Calculated properties

Compound, Space group, Case, Theory, Remark, Result, measured
ordered AlP₀.₂Sb₀.₈, I4̄, "(100) surface, film 19.0 angstroms in thickness", mTASK, -, theoretical Eg^dir 0.861 eV, -
La1 Rb1 S2, R3̄m, "(112̄0) surface, film 4.3 angstroms in thickness", HSE06 hybrid DFT, -, theoretical Eg^dir 3.785 eV, -
Hg3 S1 Te2, I4̄m2, "(100) surface, film 8.9 angstroms in thickness", N12-SX, -, theoretical Eg^dir 1.043 eV, -
Ag1 In1 P2 Se6, P3̄1c, -, HISS, -, theoretical Eg^dir 2.072 eV; hole effective mass (harmonic mean over directions) 0.812 m₀, -
BSe (boron monoselenide), R3m, "two-dimensional crystal, number of layers: 1", rev-vdW-DF2, -, theoretical Eg^dir 3.243 eV, -
AgNO3, P21212, "(001) surface, 20.4 Å film", HSE06 hybrid DFT, -, theoretical Eg^dir 4.010 eV, -
In1 N4 Sc1 Y2, Pmm2, "(100) surface, film 11.9 angstroms in thickness", r2SCAN meta-GGA, -, theoretical Eg^dir 1.659 eV, -
IrSF, P3m1, "sheet, 4 layers", MS2, doubtful: the gap is so narrow that the bands may be crossed or inverted, theoretical Eg^dir 0.532 eV, -
CaGe2As2, R-3m, "sheet, 1 layer", rVV10, -, theoretical Eg^dir 0.793 eV, -
ZnAlPS, -, "(11-20) film, about 13 Å thick (on the ordered crystal's own axes), with N for the outermost P", sX-LDA, -, theoretical Eg^dir 2.332 eV, -
AgH3NBr, P21/m, "(010) surface, 8.9 Å film", HISS, -, theoretical Eg^dir 4.291 eV, -
arsenopyrite-type rhodium diphosphide, -, -, optB88-vdW, -, theoretical Eg^dir 0.868 eV, -
Al1 In2 Sb3, Imm2, "(010) surface, film 13.6 angstroms in thickness", DFT (PBEsol), -, theoretical Eg^dir 0.824 eV, -
Ga2 In3 P1 Sb4, R3m, "(112̄0) surface, film 4.4 angstroms in thickness", HSE06 hybrid DFT, -, theoretical Eg^dir 1.970 eV, -
MgPb2I6, C2/m, "sheet, 3 layers", vdW-DF-C09, -, theoretical Eg^dir 2.785 eV, -
MgSnN2, Pna21, "(100) surface, 11.8 Å film", DFT-LDA, -, theoretical Eg^dir 0.374 eV, "bulk MgSnN2 (alloy, Fm-3m): band gap 2.3 eV"